[r2SCAN meta-GGA] rock-salt YSe in Fm-3m: unit-cell edge length a = 5.760 Å, density = 5.836 g/cm³, mean NN distance = 2.880 Å, shortest Y nearest-neighbor distance = 2.880 Å [measured: a = 5.75 Å (diffraction)]
[r2SCAN meta-GGA] YPd2Al in P6_3/mmc: unit-cell edge length a = 4.348 Å, unit-cell edge length c = 9.142 Å, density = 7.293 g/cm³, mean NN distance = 2.698 Å, shortest Pd–X distance (X in the first shell) = 2.609 Å, longest Pd bond length in the first coordination shell = 3.154 Å [measured: a = 4.339, c = 9.105 Å (single crystal, single-crystal X-ray diffraction)]
[HSE06+D3] beta-PbO in Pbcm, -0.8% uniaxial strain along [001]: unit-cell edge length a = 6.056 Å, b lattice parameter = 5.674 Å, unit-cell edge length c = 4.665 Å, density = 9.248 g/cm³, mean NN distance = 2.221 Å, shortest Pb–X distance (X in the first shell) = 2.221 Å [measured: PbO (Pbcm): a = 5.891, b = 5.489, c = 4.775 Å (diffraction, on the paper's own axes); unstrained PbO (massicot, Pbcm): density = 9.4 g/cm³ (powder, pigment)]
[GGA-PBEsol] MnCoCdSi in P4mm: unit-cell edge length a = 2.745 Å, unit-cell edge length c = 6.864 Å, density = 8.169 g/cm³, mean NN distance = 2.451 Å, shortest Co–X distance (X in the first shell) = 2.294 Å, longest Co bond length in the first coordination shell = 2.294 Å
[r2SCAN meta-GGA] CaZn3In in I4mm, -2% biaxial strain in the (100) plane: unit-cell edge length a = 4.297 Å, unit-cell edge length c = 11.03 Å, density = 5.731 g/cm³, mean NN distance = 2.666 Å, shortest Zn–X distance (X in the first shell) = 2.499 Å, longest Zn bond length in the first coordination shell = 3.105 Å
[r2SCAN meta-GGA] Ni2B in I4/mcm: unit-cell edge length a = 4.929 Å, unit-cell edge length c = 4.214 Å, density = 8.318 g/cm³, mean NN distance = 2.111 Å, shortest Ni–X distance (X in the first shell) = 2.113 Å, longest Ni bond length in the first coordination shell = 2.686 Å [measured: a = 4.99 Å, density = 8.05 g/cm³ (tetragonal, theoretical density from lattice)]
[rVV10] PdTe2Br6 in P-1, at 2 GPa: unit-cell edge length a = 5.305 Å, b lattice parameter = 6.200 Å, unit-cell edge length c = 8.716 Å, density = 5.169 g/cm³, mean NN distance = 2.533 Å, shortest Te–X distance (X in the first shell) = 2.538 Å
[r2SCAN meta-GGA] AgSn2Se3 in C2/m, Immm order: unit-cell edge length a = 7.086 Å, b lattice parameter = 12.33 Å, unit-cell edge length c = 4.128 Å, density = 6.593 g/cm³, mean NN distance = 2.880 Å
[r2SCAN meta-GGA] Ti3Co2NiSi3 in Cm, +0.75% biaxial strain in the (001) plane: unit-cell edge length a = 13.25 Å, b lattice parameter = 3.840 Å, unit-cell edge length c = 5.673 Å, density = 5.165 g/cm³, mean NN distance = 2.369 Å, shortest Co–X distance (X in the first shell) = 2.322 Å
[HSE06 hybrid DFT] Sc2GeO4 in Fd-3m: unit-cell edge length a = 9.034 Å, density = 4.082 g/cm³, mean NN distance = 2.139 Å, shortest Sc–X distance (X in the first shell) = 2.130 Å, longest Sc bond length in the first coordination shell = 2.130 Å
[r2SCAN meta-GGA] HfZr2Ag in P4/mmm, +1% biaxial strain in the (110) plane: unit-cell edge length a = 3.183 Å, unit-cell edge length c = 8.503 Å, density = 9.040 g/cm³, mean NN distance = 3.055 Å, shortest Ag–X distance (X in the first shell) = 3.031 Å, longest Ag bond length in the first coordination shell = 3.183 Å
[r2SCAN meta-GGA] Hf2ZrTiN4 in C2/m, -3% biaxial strain in the (100) plane: unit-cell edge length a = 10.72 Å, b lattice parameter = 3.075 Å, unit-cell edge length c = 5.327 Å, density = 10.58 g/cm³, mean NN distance = 2.187 Å, shortest Ti–X distance (X in the first shell) = 2.195 Å
[r²SCAN+rVV10] CSe2 in Pbcn: unit-cell edge length a = 6.072 Å, b lattice parameter = 7.937 Å, unit-cell edge length c = 7.233 Å, density = 3.238 g/cm³, mean NN distance = 1.692 Å, shortest C nearest-neighbor distance = 1.692 Å
[r2SCAN meta-GGA] A15 Mo3Si in Pm-3n: unit-cell edge length a = 4.890 Å, density = 8.973 g/cm³, mean NN distance = 2.517 Å, shortest Si–X distance (X in the first shell) = 2.734 Å, longest Si bond length in the first coordination shell = 2.734 Å [measured: a = 4.89 Å (cubic), density = 8.97 g/cm³ (A15, X-ray)]
[HSE06 hybrid DFT] MgHg2Zn3Te6 in Pmm2: unit-cell edge length a = 4.476 Å, b lattice parameter = 4.480 Å, unit-cell edge length c = 19.04 Å, density = 6.032 g/cm³, mean NN distance = 2.721 Å, shortest Te–X distance (X in the first shell) = 2.679 Å
[r²SCAN+rVV10] Al2Si2TeSe in P2/m: unit-cell edge length a = 6.735 Å, b lattice parameter = 3.903 Å, unit-cell edge length c = 11.85 Å, density = 3.455 g/cm³, mean NN distance = 2.448 Å, β angle of the conventional unit cell = 102.1 degrees
[HSE06 hybrid DFT] Na3Ba3As2Bi in P-62m, at 3 GPa: unit-cell edge length a = 8.008 Å, unit-cell edge length c = 4.793 Å, density = 5.238 g/cm³, mean NN distance = 3.168 Å
[r2SCAN meta-GGA] TiNi2Si6 in P-3m1, -2% biaxial strain in the (0001) plane: unit-cell edge length a = 3.621 Å, unit-cell edge length c = 10.82 Å, density = 4.509 g/cm³, mean NN distance = 2.329 Å, shortest Ti–X distance (X in the first shell) = 2.576 Å, longest Ti bond length in the first coordination shell = 2.749 Å
[GGA-PBEsol] Fe5Pt4Pd in Pmmm: unit-cell edge length a = 2.680 Å, b lattice parameter = 3.716 Å, unit-cell edge length c = 13.41 Å, density = 14.50 g/cm³, mean NN distance = 2.651 Å, shortest Fe–X distance (X in the first shell) = 2.643 Å
[r2SCAN meta-GGA] In2PBi in I-42d: unit-cell edge length a = 6.341 Å, unit-cell edge length c = 12.50 Å, density = 6.207 g/cm³, mean NN distance = 2.663 Å
[GGA-PBEsol] ZrTi2NiSi4 in Pm, -3.6% biaxial strain in the (001) plane: unit-cell edge length a = 4.757 Å, b lattice parameter = 3.579 Å, unit-cell edge length c = 7.226 Å, density = 4.936 g/cm³, mean NN distance = 2.374 Å, shortest Si–X distance (X in the first shell) = 2.191 Å
[r²SCAN+D3(BJ)] ZrSnSe2Te2 in P-3m1: unit-cell edge length a = 3.934 Å, unit-cell edge length c = 13.07 Å, density = 5.907 g/cm³, mean NN distance = 2.815 Å, shortest Sn–X distance (X in the first shell) = 2.906 Å, longest Sn bond length in the first coordination shell = 2.906 Å
[r2SCAN meta-GGA] BaGe7P12 in R-3, +2% biaxial strain in the (0001) plane: unit-cell edge length a = 12.97 Å, unit-cell edge length c = 9.248 Å, density = 3.760 g/cm³, mean NN distance = 2.318 Å, shortest Ge–X distance (X in the first shell) = 2.320 Å, longest Ge bond length in the first coordination shell = 2.583 Å [measured: unstrained BaGe7P12 (R-3): a = 12.631 Å (powder X-ray diffraction)]
[r2SCAN meta-GGA] brookite TiO2 in Pbca: unit-cell edge length a = 5.152 Å, b lattice parameter = 9.193 Å, unit-cell edge length c = 5.458 Å, density = 4.104 g/cm³, mean NN distance = 1.889 Å, shortest O–X distance (X in the first shell) = 1.872 Å [measured: a = 5.138 Å (single crystal, 298 K, single-crystal X-ray diffraction, on the paper's own axes), density = 4.133 g/cm³ (brookite)]